DFT results

Calculations on HfSn<sub>2</sub>S<sub>6</sub> [P-31m, trigonal] with PET-OMAD-S+D3(BJ) (machine-learned potential) yield a volume of 21 Å³ per atom. Calculations on YScAlN3 [Cm] with PBEsol yield a volume of 12 Å³ per atom. Calculations on InAl<sub>3</sub>As<sub>2</sub>Sb<sub>2</sub> [R3m, rhombohedral] with PBEsol yield a volume of 27 Å³ per atom. Calculations on Ba<sub>2</sub>Mg<sub>6</sub>In [C2/m, monoclinic] with PET-OMat-S (machine-learned potential) yield a volume of 30 Å³ per atom. Calculations on FePt<sub>4</sub> [I4/m, tetragonal] with r2SCAN yield a volume of 15 Å³ per atom. With PBEsol, we obtain for Mg<sub>3</sub>WN<sub>3</sub> [Cmcm, orthorhombic] a volume of 11 Å³ per atom. Calculations on SnGeCSi<sub>5</sub> [P222, orthorhombic] with PET-OMAD-S (machine-learned potential) yield a volume of 19 Å³ per atom. With rVV10, we obtain for NbW2S5Te [Cm] a volume of 20 Å³ per atom. With MACE-MPA-0 (machine-learned potential), we obtain for Rh<sub>4</sub>Pt<sub>5</sub>Zn [P4/mmm, tetragonal] a volume of 15 Å³ per atom. With r2SCAN, we obtain for Ta<sub>2</sub>WMo<sub>6</sub> [C2/m, monoclinic] a volume of 16 Å³ per atom. Calculations on CrPt<sub>5</sub> [P-62m, hexagonal] with PET-OMat-S (machine-learned potential) yield a volume of 15 Å³ per atom. Calculations on CuPd<sub>6</sub>AuSn<sub>4</sub> [P-3m1, trigonal] with MACE-MPA-0 (machine-learned potential) yield a volume of 17 Å³ per atom. With PBEsol, we obtain for AgPd<sub>5</sub>InSb [I4mm, tetragonal] a volume of 16 Å³ per atom. Calculations on MgB2F8 [C2/m] with SevenNet-l3i5+D3(BJ) (machine-learned potential) yield a volume of 12 Å³ per atom. Calculations on Ni<sub>8</sub>InSn<sub>2</sub> [Immm, orthorhombic] with PET-OMat-S (machine-learned potential) yield a volume of 14 Å³ per atom. With SG4, we obtain for La2Cs2SeSTe2 [Pm, no. 6] a volume of 37 Å³ per atom. Calculations on Ru<sub>4</sub>CoNi<sub>3</sub>Al<sub>8</sub> [I4/mmm, tetragonal] with PET-OMat-S (machine-learned potential) yield a volume of 13 Å³ per atom. With PET-OMat-S (machine-learned potential), we obtain for MgSc3Ru2Ir2Zn4 [Cm] a volume of 16 Å³ per atom. Calculations on Sn<sub>2</sub>PtSe<sub>6</sub> [C2/m, monoclinic] with rev-vdW-DF2 yield a volume of 24 Å³ per atom. With r2SCAN+SOC, we obtain for AlB2-type TaB<sub>2</sub> a volume of 9 Å³ per atom. When TaB2 (P6/mmm) is measured, the volume is 8.90 Å³/atom (diffraction). Calculations on RuCo<sub>4</sub>AlSi<sub>4</sub> [Amm2, orthorhombic] with PBEsol yield a volume of 11 Å³ per atom. Calculations on CuInGa<sub>3</sub> [P2<sub>1</sub>/m, monoclinic] with PBEsol yield a volume of 18 Å³ per atom. With rev-vdW-DF2, we obtain for MoOI<sub>4</sub> [P1, triclinic] a volume of 30 Å³ per atom. With r2SCAN, we obtain for In<sub>2</sub>S<sub>3</sub> [Imm2, orthorhombic] a volume of 27 Å³ per atom. Measurements on In2S3 (R-3c) find a volume of 21.83 Å³/atom (diffraction).